Computed values

Compound & Space group & System & Functional & Remark & Result & experiment \\
\hline
CsVSiO4 & P63 & - & r²SCAN & - & largest local spin magnetic moment μ_spin 1.810 Bohr magnetons & - \\
MnF2 & P42/mnm & on the lattice of NiF2 & WC & - & largest local spin magnetic moment μ_spin 4.201 Bohr magnetons & unstrained MnF2 (rutile, P42/mnm): ordered moment = 5.04 μB (single crystal, for Mn, high-energy nonresonant magnetic x-ray diffraction) \\
Mo₃S₅Se₃Ta & #156 & (0001) in-plane biaxial strain of +3% & HSE06 & doubtful & largest local spin magnetic moment μ_spin 0.035 Bohr magnetons & - \\
Cs₃F₆Mn & #2 & - & r²SCAN & - & largest local spin magnetic moment μ_spin 3.750 Bohr magnetons & - \\
Ca₂In₂NiRh & #11 & - & PBE & - & largest local spin magnetic moment μ_spin 0.000 Bohr magnetons & - \\
Ag₂F₆FeLi & #14 & - & r²SCAN & - & largest local spin magnetic moment μ_spin 4.280 Bohr magnetons & - \\
CrTaO4 & I41md & - & LDA+U & - & largest local spin magnetic moment μ_spin 2.809 Bohr magnetons & - \\
CoNi₂O₆W & #146 & - & AM05+U & - & largest local spin magnetic moment μ_spin 2.722 Bohr magnetons & - \\
BiFeO₆Sc₂ & #8 & under biaxial strain of +2% in the (001) plane, other dimensions fixed & PBEsol & - & largest local spin magnetic moment μ_spin 3.834 Bohr magnetons; strain energy 4.360 meV atom⁻¹; average in-plane stress (σxx + σyy)/2 (tensile > 0) 2.362 GPa & - \\
SeV & #63 & - & rSCAN & - & largest local spin magnetic moment μ_spin 2.384 Bohr magnetons & - \\
CoMg₈NiO₁₀ & #1 & - & r²SCAN & - & largest local spin magnetic moment μ_spin 2.640 Bohr magnetons & - \\
F₇Na₂Ni₂Rb & #139 & - & r²SCAN & - & largest local spin magnetic moment μ_spin 1.730 Bohr magnetons & - \\
BiNiO₃ & #161 & ferromagnetic order & PBE & doubtful & largest local spin magnetic moment μ_spin 0.361 Bohr magnetons & BiNiO3 (P-1): ordered moment = 1.76 μB (for Ni, 5 K, neutron powder diffraction) \\
Ag₈O₆V & #185 & - & PBE+U & - & largest local spin magnetic moment μ_spin 0.000 Bohr magnetons & - \\
Na10EuSn12 & I-43m & - & PBE+U & - & largest local spin magnetic moment μ_spin 6.730 Bohr magnetons & - \\
CrHO₂ & #63 & - & r²SCAN & - & largest local spin magnetic moment μ_spin 2.903 Bohr magnetons & - \\
ordered Ba₀.₅Ca₀.₅VO₃ & #187 & - & PBE & - & largest local spin magnetic moment μ_spin 0.249 Bohr magnetons & - \\
In₃O₆Ti & #146 & - & HSE03 & - & largest local spin magnetic moment μ_spin 0.428 Bohr magnetons & - \\
AlBi₂FeO₆ & #146 & using the Bi₂RuFeO₆ cell parameters & PBEsol & - & largest local spin magnetic moment μ_spin 3.870 Bohr magnetons & - \\
Co₃Na₃O₈Te & #12 & - & PBE+U & - & largest local spin magnetic moment μ_spin 3.020 Bohr magnetons & - \\
Ba₄Co₂Cr₂O₉ & #42 & - & r²SCAN & - & largest local spin magnetic moment μ_spin 2.800 Bohr magnetons & - \\
MnNaO₃Tl₂ & #136 & - & r²SCAN & - & largest local spin magnetic moment μ_spin 3.640 Bohr magnetons & - \\
CrSiTe₃ & #148 & - & r2SCANh & - & largest local spin magnetic moment μ_spin 3.394 Bohr magnetons & ordered moment = 2.8 μB (rhombohedral van der Waals layered, single crystal, for Cr, 2 K, isothermal magnetization) \\
Ba₂NbO₆V & #123 & uniaxial [001] strain of +1.5%, laterally clamped & MS2 & doubtful & largest local spin magnetic moment μ_spin 1.636 Bohr magnetons & - \\
S₂V & - & two-dimensional crystal & HSEsol & - & largest local spin magnetic moment μ_spin 1.121 Bohr magnetons & - \\
EuPd2Ge2 & P4/nmm & +1.5% biaxial strain in the (110) plane & PBE & - & largest local spin magnetic moment μ_spin 6.492 Bohr magnetons; strain energy 2.765 meV atom⁻¹; average in-plane stress (σxx + σyy)/2 (tensile > 0) 1.526 GPa & - \\
N₄Sc₃Ti & #221 & using the YSc₃N₄ cell parameters & PBE & - & largest local spin magnetic moment μ_spin 0.000 Bohr magnetons & - \\
ZnMn2O4 & I41/amd & -1.2% uniaxial strain along [001] & PBEsol & not the ground state & largest local spin magnetic moment μ_spin 3.617 Bohr magnetons; strain energy 0.600 meV atom⁻¹; σ_uniaxial (tensile > 0) -1.332 GPa & - \\
CrSBr & - & sheet, -1.2% uniaxial strain in its plane, at right angles to a shortest lattice vector & PBE & - & largest local spin magnetic moment μ_spin 2.915 Bohr magnetons; strain energy 1.434 meV atom⁻¹; 2D uniaxial stress σ (positive in tension) -1.306 N/m & - \\
cubic FeLaO₃ & #221 & under 5 GPa & PW91 & doubtful & largest local spin magnetic moment μ_spin 2.358 Bohr magnetons & FeLaO3 (Pnma) at ambient pressure: ordered moment = 4.6 μB (for Fe) \\
AlGaGdLuO₆ & #8 & using the LuInGaAlO₆ cell parameters & PBE & - & largest local spin magnetic moment μ_spin 6.767 Bohr magnetons & - \\
CdNi₁₁O₁₆ & #115 & - & r²SCAN & - & largest local spin magnetic moment μ_spin 1.780 Bohr magnetons & - \\